PET-OMAD-S (machine-learned potential) gives CsCl-type CsI in Pm3̄m, #221 a volume of 45.6 Å³/atom. In the lab, it shows a volume of 47.62 Å³/atom (diffraction).
GGA-PBE gives tetragonal TiZrPb₂O₆ in I4/m, #87 a volume of 13.4 Å³/atom.
DFT-LDA predicts that tetragonal TiCuKN₂ in P4̄m2, #115 (-0.5% biaxial strain in the (001) plane) has a volume of 14.8 Å³/atom.
Stillinger-Weber (force field) gives ZnTe in P63mc (-1% biaxial strain in the (0001) plane) a volume of 28.1 Å³/atom. As measured, unstrained ZnTe (F-43m) has a volume of 28.22 Å³/atom (diffraction).